Calculated properties

A15 V3Au (space group Pm-3n) was studied in SG4, where its D(E) averaged from about 0.4 eV below to about 0.4 eV above EF equals 1.399 states/eV per atom.

orthorhombic ClF3PdRb2 (space group Amm2) was studied in HSE06, where its theoretical minimum direct band gap equals 3.676 eV.

Within HSE06, Ba4ZnCd (space group Cmmm) is found to have an average volume per atom of 46.6 Å³ per atom.

rhombohedral CsHF2 (cesium hydrogen difluoride) (space group R-3m) was studied in HSE06 (remark: doubtful), where its orientationally averaged effective hole mass (harmonic average) equals 3.875 m0.

Within PBEsol, monoclinic Cu3Si2 (copper silicide) (space group C2/m) is found to have a D(E) averaged from about 0.2 eV below to about 0.2 eV above EF of 0.262 states/eV per atom, a polycrystalline shear modulus in the Voigt-Reuss-Hill approximation of 48.55 GPa, an isotropic Young's modulus in the Voigt–Reuss–Hill (VRH) scheme of 130.6 GPa, a direction-averaged Drude plasma frequency of 7.757 eV, a ρ0λ averaged over transport directions of 8.690 10⁻¹⁶ Ω m² and a VRH Poisson's ratio of 0.344.

In experiments on unstrained Al2O3 (R-3c), the band gap is 8.8 eV. orthorhombic Al2O3 (aluminum oxide) (space group Cmc2_1) (+1% biaxial strain in the (001) plane) was studied in DD-r²SCANH, where its theoretical minimum direct band gap equals 8.349 eV.

Within HSE06, trigonal GaSbSi (space group P-3m1) is found to have a compression modulus of 63 GPa.

Within PBEsol, Na7TaO6 (space group R3) is found to have a compression modulus of 68 GPa.